[PBE] paramelaconite (Cu4O3), -3% biaxial strain in the (001) plane: cell length a = 5.764 Å, lattice parameter c = 10.16 Å, density = 5.945 g/cc, avg. NN distance r_NN = 1.880 Å, shortest center-to-vertex distance in the Cu coordination polyhedron = 1.850 Å, longest Cu–neighbour distance in the first coordination sphere = 1.996 Å; vs expt.: unstrained Cu4O3 (paramelaconite, I41/amd): a = 5.837, c = 9.932 Å; unstrained Cu4O3 (paramelaconite, tetragonal, I41/amd): density 6.04 g/cm³
[MACE-MPA-0 (machine-learned potential)] CaNd2FeO6 (R-3): atomic volume = 13.4 Å³ per atom
[r2SCAN] KBiHf2O6 (Fm-3m): computed bandgap energy = 1.34 eV
[PBE] TiCrS2 (P-3m1) (remark: doubtful): total magnetic moment per atom = 0.91 μ_B/atom
[PBEsol] MgGeNP (P3m1), -1% uniaxial strain along [11-20] (remark: without LO-TO splitting): ω_max(Γ) = 704 cm⁻¹
[PBE] tantalum nitride (P-62m): mean density of states in a window of roughly ±0.2 eV centred on E_F = 0.095 states/eV per atom
[Stillinger-Weber (force field)] ordered Cd0.5Zn0.5Se0.5Te0.5 (R3m): atomic volume = 28.1 Å³ per atom
[PW91] InGaAlN3 (P3m1): computed bandgap energy = 0.73 eV
[MACE-MPA-0 (machine-learned potential)] Na2O (Pn-3m), at 2 GPa: atomic volume = 19.9 Å³ per atom; vs expt.: Na2O (Fm-3m) at ambient pressure: volume 14.25 Å³/atom (diffraction)
[PBE] ordered Cd0.5Zn0.5S0.5Se0.5 (P3m1), +2.4% biaxial strain in the (0001) plane, other dimensions held: mean in-plane stress (negative in compression) = 2.680 GPa
[LDA] Sr2TiMnO6 (P4/mmm), +2% uniaxial strain along [100] (remark: not the ground state): lattice parameter c = 7.535 Å, density = 5.578 g/cc, avg. NN distance r_NN = 2.038 Å, shortest center-to-vertex distance in the Ti coordination polyhedron = 1.899 Å, longest Ti–neighbour distance in the first coordination sphere = 1.946 Å, average transverse strain = -0.451 %
[PBE+rVV10L] ZrPtS4 (P2/m), -1% biaxial strain in the (100) plane: m_e* = 0.42 mₑ
[PBE+D3+SOC] ordered Ga0.6Al0.4As (Imm2): reciprocal of the direction-averaged inverse hole effective mass = 0.146 mₑ
[PET-OMAD-S (machine-learned potential)] B5P3As2 (R3m), +3% uniaxial strain along [0001], other dimensions held: E_strain = 11.51 meV atom⁻¹, axial stress under uniaxial loading (tensile positive) = 9.586 GPa
[r2SCAN] Li3In2CoO6 (C2/m): density = 5.616 g/cc, avg. NN distance r_NN = 2.019 Å, cell length a = 5.280 Å, unit-cell parameter b = 9.342 Å, lattice parameter c = 5.110 Å, β angle of the conventional unit cell = 108.0 deg
[LDA] wurtzite ZnTe (P63mc): lowest Γ-point phonon frequency excluding acoustic modes (imaginary reported as negative) = 40.83 cm⁻¹
[PBEsol] ordered Sn0.5Ge0.25Si0.25 (P-4m2), -0.5% biaxial strain in the (001) plane: E_strain = 0.429 meV atom⁻¹, mean in-plane stress (negative in compression) = -0.468 GPa
[HSE06@PBE] ordered InSe0.5S0.5 (P-6m2): computed bandgap energy = 1.20 eV
[CHGNet 0.3.0+D3(BJ) (machine-learned potential)] AuScI4 (C2/m), at 3 GPa (remark: doubtful: it relaxed to a cell whose proportions differ from the given one's by over 8%): atomic volume = 29.8 Å³ per atom
[MACE-MPA-0 (machine-learned potential)] LiPbSi (P63/mmc): E_form = 0.14 eV per atom
[PBEsol] ordered Hf0.5Zr0.5N (P-6m2) (remark: doubtful): mean carrier speed at the Fermi energy = 4.781 10⁵ m/s
[MACE-MPA-0 (machine-learned potential)] ordered Hf0.5Zr0.5O2 (Pban): E_form = -3.59 eV per atom
[PBEsol] SiO2 (Pna21), +1.2% uniaxial strain along [010]: atomic volume = 15.4 Å³ per atom; vs expt.: unstrained SiO2 (P3221): volume 13.03 Å³/atom (diffraction)
[r2SCAN] YGaAl2N4 (Pm), on the lattice of InGaAl2N4: avg. NN distance r_NN = 1.904 Å, ⟨d_NN⟩ (Y site, 4-fold coordination) = 2.163 Å